We ran PBE0@PBE on a sheet of orthorhombic GeS (space group Pnma) (3 layers) and found that its computed direct band gap is 2.653 eV. Experimentally, bulk GeS (Pnma) has a smallest direct gap of 1.59 eV (single crystal, 295 K, photoreflectance).
When a sheet of 2H-WTe2 (space group P63/mmc) (1 layer) is calculated with optB88-vdW, the computed direct band gap is 0.973 eV.
We ran PBE on the (110) surface of Ba2YNbO6 (space group Fm-3m) (6.0 Å film) and found that its computed direct band gap is 2.287 eV. In experiments on bulk Ba2YNbO6 (Fm-3m), the band gap is 3.8 eV (powder, diffuse reflectance).
We ran HSE06@PBE on a (0 1 0) slab of GaInPAs (space group Cm) (6.2 Å film) and found that its computed direct band gap is 1.682 eV.
When a (1 0 0) slab of tetragonal ZrOS (10.7 Å film) is calculated with PBE0, the computed direct band gap is 3.111 eV.
We ran HSE06@PBE on a (0 0 1) slab of rocksalt YN (space group Fm3̄m) (12.3 Å film) and found that its computed direct band gap is 1.356 eV. In the lab, bulk YN (Fm-3m) shows a smallest direct gap of 1.45 eV (powder, optical absorption edge).
When a (1 0 0) slab of HfO₂ (space group P4₂/nmc) (8.9 Å film) is calculated with r²SCAN, the computed direct band gap is 3.833 eV. When bulk HfO2 (monoclinic, P21/c) is measured, the smallest direct gap is 5.61 eV (powder, 300 K, diffuse reflectance).
When GaIn₂AsP₂ (space group Cc) is calculated with PBEsol, the computed direct band gap is 0.495 eV.
When antifluorite Li₂Te is calculated with PBEsol, the computed direct band gap is 3.120 eV.
We ran PBEsol on Zn₃SSe₂ (space group P3m1) and found that its computed direct band gap is 1.169 eV.
We ran HSE06@PBE on the (001) surface of Si (space group C2/m) (11.1 Å film, hydrogen-capped) and found that its computed direct band gap is 2.041 eV. When bulk Si (Fd-3m) is measured, the smallest direct gap is 3.3 eV (298 K).
When a free-standing 2D crystal of CdH₂O₂ (space group P3̄m1) (2 layers) is calculated with HSE06@PBE, the computed direct band gap is 3.661 eV.